- Sc2GeS5 [Imm2]: DFT-r2SCAN crystallographic density D$_x$ 3.07 g/cm3, signed distance to the hull of all other phases (positive above) 34 meV/atom, atomization energy per atom 4.83 eV per atom
- CaPb$_4$Se$_5$ [No. 87], temperature: 300: r2SCAN+rVV10 κ$_L$ along c at 300 K (r2SCAN-BTE) 1.60 W/(m·K)
- spinel sodium molybdate: DFT-r2SCAN mean atomic volume 13.3 Å³ per atom; vs observed: volume = 13.50 Å³/atom (298 K, diffraction)
- SrHf2Ti2NbCo5Sb6 [P3m1], temperature: 300: Boltzmann equation in PET-MAD, on a structure that the potential relaxed and DFT didn't proportion of lattice thermal conductivity due to interband phonon tunnelling at 300 K (Boltzmann transport, machine-learned interatomic potential) 3.20 %, MLIP-BTE ratio of four-phonon to total scattering for heat-conducting modes at T = 300 K 3.7 %, cutoff MFP giving half of the total lattice thermal conductivity at 300 K by the BTE with a machine-learned force field 35.9 nm, BTE-calculated a-axis lattice thermal conductivity κ$_L$ at T = 300 K using a machine learning potential (MLP) 7.15 W/(m·K), lattice thermal conductivity along the b axis at 300 K from the Boltzmann transport equation with a machine-learning potential 7.15 W/(m·K), lattice thermal conductivity along [001] at 300 K obtained by solving the BTE with MLIP force constants 3.62 W/(m·K)
- Ba$_2$MgB$_2$N$_4$ [No. 122]: DFT-PBEsol bulk modulus B 66 GPa
- GeSb$_2$Te [No. 160], (11$\bar{2}$0) facet: r2SCAN+rVV10 specific surface energy 0.65 J m-2
- MgBe$_2$Cl$_6$ [No. 122]: DFT-HSE06 formation energy per atom -1.66 eV per atom
- CaCu$_4$Au [No. 187], (21$\bar{3}$1) facet: DFT-r2SCAN specific surface energy 1.27 J m-2
- Ti$_2$NbZnB$_4$ [No. 187]: DFT-r2SCAN formation energy per atom -0.76 eV per atom
- ZnSb2 [C2/c], (10-1) surface: DFT-r2SCAN specific surface energy 0.44 J m-2
- BeTa$_2$SiO$_8$ [No. 119], temperature: 300: Boltzmann equation in PET-MAD, on a structure that the potential relaxed and DFT didn't average lattice thermal conductivity at 300 K from the Boltzmann transport equation with a machine-learned potential 14.78 W/(m·K), largest eigenvalue of the κ$_l$ tensor at 300 K (MLIP + BTE) 15.30 W/(m·K), min. principal κ$_L$ (300 K, BTE, MLIP) 14.52 W/(m·K), κ$_{ph}$ anisotropy ratio (max/min, 300 K, MLFF + BTE) 1.05, Tr(κ$_L$)/3 of the isotope-pure crystal at 300 K from the phonon Boltzmann equation with an ML interatomic potential 14.80 W/(m·K), mean relative phonon linewidth at 300 K (BTE, machine-learning potential) 1.26 %
- Cd2Si2AsP3 [C2], (001) surface: DFT-r2SCAN specific surface energy 0.85 J m-2
- Au$_3$Hg [No. 51]: r2SCAN, from the Fermi surface average unscreened plasma frequency 6.00 eV
- vanadium monoxide [No. 59]: DFT-r2SCAN energy gain of the most stable spin configuration, collinear or otherwise, over ferromagnetic alignment 455 meV per magnetic atom
- La$_2$ScAlO$_6$ [No. 14]: DFT-HSE06 net magnetic moment μ 0.00 μ_B/atom
- MgSi [No. 11]: phonons alone in r2SCAN, at 300 K electronic mean free path ℓ at T = 300 K from r²SCAN, with any spin–orbit coupling correction included 8.9 nm, resistivity due to electron-phonon scattering at 300 K 38.28 μΩ cm
- CuZn$_2$AlSe$_4$ [No. 121]: DFT-r2SCAN bulk modulus B 68 GPa
- Ti$_3$Cu$_2$O [No. 213]: DFT-r2SCAN mean atomic volume 12.6 Å³ per atom
- Zr$_3$C$_2$Br$_2$ [No. 164]: DFT-r2SCAN crystallographic density D$_x$ 5.88 g/cm3, signed distance to the hull of all other phases (positive above) 8 meV/atom, atomization energy per atom 6.30 eV per atom, DOS at the Fermi level 0.19 per eV per atom
- RhSiSe [No. 61]: r2SCAN+rVV10 with the gap of HSE06, with independent particles film extinction coefficient at 365 nm 1.81, n (film, λ = 365 nm) 4.13
- CoSc$_3$O$_6$ [No. 148]: r2SCAN+rVV10 bulk modulus B 200 GPa
- PbCu2O2 [C2/c], (11-2) surface: r2SCAN+U specific surface energy 0.49 J m-2
- Na$_4$GaVO$_4$ [No. 166], pH: 7: a Pourbaix diagram (r2SCAN, with tabulated energies of ions and oxides) thermodynamic driving force for aqueous decomposition at pH 7 and a potential of 1.23 V 1.26 eV per atom, mole fraction of constituent elements other than O and H leached or evolved as gas at 1.23 V, pH 7 83 %, volume ratio of oxygen-containing solid products to the parent phase at pH 7 and 1.23 V 0.2
- SrCuTeF [No. 129]: r2SCAN+rVV10 crystallographic density D$_x$ 6.09 g/cm3, signed distance to the hull of all other phases (positive above) 3 meV/atom, atomization energy per atom 4.50 eV per atom